With mBJ, we obtain for InBiF4 [P2_1] (remark: doubtful) an average electron effective mass of 0.90 m0.
With optB86b-vdW, we obtain for substitutional Ga on the Ti site in orthorhombic BaTiO3 (16.7% Ga substitution) a calculated maximum gap around the Fermi energy of 2.211 eV and a calculated energy separation between the highest filled and lowest empty states of 0.000 eV. When BaTiO3 (P4mm) is measured, the band gap is 3.2 eV (undoped).
With LDA, we obtain for a (0001) slab of Mn3Ga [P6_3/mmc] (4.0 Å thick film) an average nearest-neighbour interatomic distance of 2.337 Å, an extent of the slab's atomic coordinates along the surface normal of 2.519 Å and a shortest interatomic distance d_min of 2.276 Å.
Calculations on a (11-20) slab of CuPt-ordered Ga2PAs (4.0 Å thick film) with HSE06@PBE yield an ionization potential (IP) of 5.83 eV.
Calculations on GaAlP2 [Pmc21] with PET-MAD-S 1.6 (machine-learned potential) yield an incompressibility of 81 GPa.
Calculations on substitutional C on the N site (site 2 of 2) in TaNbN [P31m] (sublattice concentration 1/9) with r2SCAN yield a substitution energy E_sub of 1.19 eV.
With PBE, we obtain for a neutral Si vacancy defect in hR3-CaSi2 (biaxially strained by -1.2% in the (0001) plane, supercell of 48 atoms, silicon-rich) (remark: doubtful: it includes the strain energy of another functional's geometry) an E_f of 2.38 eV.
Calculations on Sn2SiGe3N8 [Pm] with PBEsol yield a static dielectric constant of 12.4.
Calculations on a neutral Au vacancy defect in ScAuGe [P6_3mc] (cell size N_atoms = 36) with PBE yield an electronic density of states near the Fermi level (within about 0.4 eV) of 0.238 states/eV per atom.
Calculations on a (010) slab of InGaSb2 [Cm] (14.1 Å thick film) with r2SCAN (remark: doubtful: it includes the strain energy of another functional's geometry) yield a surface formation energy of 0.36 J/m^2.
With RPBE, we obtain for a (110) slab of InGaN2 [I-42d] (3.4 Å thick film) an electron affinity (EA) of 3.65 eV.
Calculations on neutral antisite Nb on the Al sublattice in AlNbO4 [Pbcn] (cell size N_atoms = 48) with PBEsol yield a calculated maximum gap around the Fermi energy of 2.256 eV and a calculated energy separation between the highest filled and lowest empty states of 0.064 eV.
With PBE, we obtain for Sn2GeSi3N8 [Pm] a mean nearest-neighbour (NN) distance of tin for a coordination number of 4 of 2.020 Å.
With HSEsol, we obtain for a neutral In vacancy defect in InGaCuO4 [R3m] (cell size N_atoms = 28) a total magnetization of the cell of 1 μ_B and a maximum local spin moment of 0.710 μ_B.
With r2SCAN+D3(BJ), we obtain for a 2D form of SiS2 [P4_2/nmc] (4L) a cleavage energy of 0.31 J/m^2.
With PET-OMAD-S (machine-learned potential), we obtain for orthorhombic perovskite ScAlO3 a volume per atom of 9.3 Å³/atom. In the lab, it shows a volume of 9.30 Å³/atom (293 K, diffraction).
With PBE, we obtain for substitutional In in hcp Tl (-1% (0001) epitaxial strain, dopant fraction 1/36) an electronic density of states near the Fermi level (within about 0.4 eV) of 0.471 states/eV per atom.
Calculations on a (010)-oriented slab of Th2SiGe (~12 Å thick, indexed on the ordered crystal's axes, outermost Th replaced by Zr) with r2SCAN yield a vacuum work function of 3.90 eV.
With r2SCAN, we obtain for neutral antisite Ru on the Ti sublattice in TiNbRu4Al2 [R-3m] (cell size N_atoms = 32) (remark: doubtful) an electronic density of states near the Fermi level (within about 0.4 eV) of 0.449 states/eV per atom.
Calculations on CdMn3Te4 [P-3m1] with PBE (remark: not the ground state) yield a unit cell dimension a of 4.239 Å, a c-axis lattice parameter of 12.71 Å, a density of 6.614 g/cc, an average nearest-neighbour interatomic distance of 2.893 Å and a shortest interatomic distance d_min of 2.849 Å.
With HSE06@PBE, we obtain for a 2D form of In4Se3S [Cm] (2L) a calculated minimum direct band gap of 1.836 eV.
With LDA, we obtain for substitutional Mg on the Al site in Ga2AlN3 [I-4m2] (sublattice concentration 1/5) (remark: doubtful: it includes the strain energy of another functional's geometry) a substitution energy E_sub of 3.25 eV.
With PET-OMat-S (machine-learned potential), we obtain for Cs6InAs3 [P21/m] a volume per atom of 42.8 Å³/atom. When it is measured, the volume is 39.83 Å³/atom (diffraction).
With PBE, we obtain for TiVO4 [Pc] an electronic density of states near the Fermi level (within about 0.4 eV) of 0.338 states/eV per atom, a near-EF spin polarization of 89.47 % and a maximum local spin moment of 0.742 μ_B.
With PET-OMat-S (machine-learned potential), we obtain for a neutral Si vacancy defect in SiGe [Cmc2_1] (biaxially strained by +2.4% in the (10-10) plane, supercell of 32 atoms, germanium-rich) an E_f of 2.79 eV.
Calculations on a (010) slab of MgZnO2 [Cm] (5.0 Å thick film) with LDA yield a surface formation energy of 1.66 J/m^2.
With PBEsol, we obtain for a (110) slab of NaCl-type SrO (9.1 Å thick film) a surface formation energy of 1.29 J/m^2.
With PET-OMAD-S (machine-learned potential), we obtain for Ga7As3PSb3 [P1] a Voigt–Reuss–Hill shear modulus of 34.66 GPa, a VRH Young's modulus of 86.83 GPa, a highest phonon frequency at q = 0 for the cell used in the calculation of 334.2 cm^-1, a mixing energy relative to Ga7As4Sb3 and Ga7P4Sb3 in the R3 structure of 0.529 meV atom⁻¹, a Hill-averaged Poisson ratio of 0.252 and an empirical Vickers hardness estimate of 5.234 GPa.
With HSE06, we obtain for K3RbNi2O4 [Amm2] a maximum local spin moment of 1.416 μ_B.
Calculations on trigonal SbI3 with PBE+D3(BJ) yield a formation enthalpy of -0.67 eV atom⁻¹. Measurements on SbI3 (R-3) find a formation enthalpy of -23 kcal/mol (BiI3 type, 298 K).
With r2SCAN, we obtain for the (100) surface of ThPt2Si2 [P4/nmm] (8.5 Å film) an electronic density of states near the Fermi level (within about 0.2 eV) of 0.539 states/eV per atom.
Calculations on SnGeSi4 [Imm2] with PBEsol yield a volume per atom of 22.7 Å³/atom.